Task: estimate the PBE result for α-HScO2 (space group Pnma) (remark: doubtful).
Answer: mean electron mass 2.15 m_e

Q: What does PBE give for WMoN2 (space group P-6m2) (+5.4% shear strain between [11-20] and [0001])?
A: The density of states within about 0.2 eV of the Fermi level is 0.455 states/eV per atom, the energy relative to the unstrained cell is 24.20 meV/atom and the shear stress is 14.37 GPa.

Task: estimate the PBEsol+D3(BJ) result for cinnabar (mercury(II) sulfide) (-0.75% equibiaxial strain in (10-10)) (remark: doubtful).
Answer: hole mass (harmonic mean over directions) 0.477 m_e

Task: estimate the PBEsol result for ordered Ga0.75Al0.25Sb (space group Cc).
Answer: energy relative to the Cm order with 42% unlike pairs -0.003 meV/atom

Q: What does PBE give for CHf2N3Ti2 (space group Pmm2)?
A: The density of states within about 0.2 eV of the Fermi level is 0.370 states/eV per atom.

Q: What does WC give for TiSiO4 (titanium orthosilicate) (space group Pmc21) (remark: doubtful: it includes the strain energy of another functional's geometry)?
A: The energy of formation is -2.87 eV/atom.

Q: What does r2SCAN give for AlCu intermetallic (space group P4/mmm) (+2.25% (001) biaxial strain, out-of-plane dimension fixed) (remark: doubtful)?
A: The energy relative to the unstrained cell is 11.57 meV/atom.

Task: estimate the rigid-ion Morse (force field) result for ordered Mg0.4Zn0.6O (space group R3m) (-1.6% equibiaxial strain in (0001)).
Answer: volume 11.6 Å³/atom

Q: What does SCAN give for Co2PtNi9 intermetallic (space group P4/mmm)?
A: The density of states within about 0.4 eV of the Fermi level is 0.969 states/eV per atom, the spin polarisation near the Fermi level is -68.01 % and the largest spin moment on one atom is 2.002 μB.

Task: estimate the GW (G₀W₀@PBE) result for wurtzite magnesium monosulfide.
Answer: calculated smallest direct gap 5.106 eV

Task: estimate the PBE+D3(BJ) result for trigonal tellurium (space group P3121) (uniaxially strained by -1.5% along [11-20]) (remark: without LO-TO splitting).
Answer: top optical phonon 125 cm-1
In the lab, unstrained Te (crystalline tellurium, P3121) shows a highest zone-centre phonon of 142 cm⁻¹ (Raman scattering).

Q: What does PET-OMAD-S (machine-learned potential) give for In3Al3PSb5 (space group Pm)?
A: The bulk modulus is 49 GPa.

Q: What does PBE0@PBE give for a sheet of WMoS4 (+0.5% biaxial strain in its plane)?
A: The ionization energy is 6.39 eV.

Q: What does PBE+D3 give for ordered Sn0.5Ge0.25Si0.25 (space group P-4m2) (at p = 4.5 GPa)?
A: The calculated band gap is 0.16 eV.

Q: What does r2SCAN+rVV10 give for B2InN3 (space group Fmm2)?
A: The calculated smallest direct gap is 3.476 eV.

Q: What does r2SCAN+D3(BJ) give for rhombohedral Sb (space group R-3m) (remark: doubtful)?
A: The density of states within about 0.4 eV of the Fermi level is 0.141 states/eV per atom.

Task: estimate the SCAN result for the lead mercury tin telluride Pb2HgSn2Te5 (space group P4mm) (remark: doubtful: the k-mesh, or the interpolation on it, may be too coarse).
Answer: density of states within about 0.2 eV of the Fermi level 0.311 states/eV per atom

Q: What does PBEsol give for ordered CdS0.6Se0.4 (space group R3m) (at p = 4 GPa)?
A: The calculated smallest direct gap is 0.724 eV.

Q: What does AM05 give for Co2PtPd3Ni6 intermetallic (space group Pmm2)?
A: The net moment is 0.77 μB/atom.

Q: What does PBE+U give for Ruddlesden-Popper Fe2O6Sr3 (space group I4/mmm)?
A: The largest spin moment on one atom is 4.130 μB.

Task: estimate the PBEsol result for the molybdenum tungsten nitride MoW2N3 (space group P-62c) (+2% equibiaxial strain in (11-20)).
Answer: lattice constant a 4.989 Å, lattice constant c 5.835 Å, density 13.58 g/cm³, mean distance to the nearest neighbour 2.112 Å, shortest distance from N to its first shell of neighbours 2.105 Å and longest distance from N to its first shell of neighbours 2.407 Å

Q: What does r2SCAN+D4 give for h-gallium monotelluride?
A: The volume is 30.7 Å³/atom.
Experiment gives GaTe (C2/m) a volume of 29.94 Å³/atom (diffraction).

Task: estimate the PW91 result for HfNiGe2Si2 (space group F222).
Answer: density of states within about 0.2 eV of the Fermi level 0.570 states/eV per atom

Q: What does PBE+D3 give for the gallium aluminum nitride Ga2AlN3 (space group P3m1) (P3m1 chemical order, 33% hetero-pairs) (remark: doubtful: it includes the strain energy of another functional's geometry)?
A: The energy relative to the P63mc order is -0.102 meV/atom.

Task: estimate the PBE+D3(BJ) result for AlAsPTl (space group P3m1).
Answer: energy of formation -0.06 eV/atom

Task: estimate the rigid-ion Morse (force field) result for ordered Ba0.25Ca0.75O (space group C2/m).
Answer: lowest optical phonon at the zone centre (negative if imaginary) 110.8 cm⁻¹

Q: What does PET-OMat-S (machine-learned potential) give for monoclinic hafnium(IV) oxide (space group P21/c) (-3% equibiaxial strain in (001))?
A: The energy relative to the unstrained cell is 27.36 meV/atom and the mean in-plane stress, positive in tension is -12.71 GPa.

Task: estimate the PET-OMat-S (machine-learned potential) result for D022-TiGa3 (space group I4/mmm) (-1% uniaxial strain along [110]).
Answer: energy relative to the unstrained cell 0.969 meV/atom and uniaxial stress, positive in tension -1.972 GPa

Task: estimate the PBE+U result for Co2VP2O9 (space group I4cm).
Answer: energy of formation -2.31 eV/atom

Task: estimate the RPBE result for WMo (space group Cmmm) (-3.6% biaxial strain in the (001) plane, other dimensions held).
Answer: density of states within about 0.2 eV of the Fermi level 0.545 states/eV per atom, energy relative to the unstrained cell 91.15 meV/atom and mean in-plane stress, positive in tension -27.12 GPa

Task: estimate the mBJ result for GeO3Sn (space group Amm2).
Answer: mean electron mass 0.40 m_e

Q: What does LDA give for the lead nickel oxide PbNi2O3 (space group Cmmm)?
A: The calculated band gap is 0.00 eV.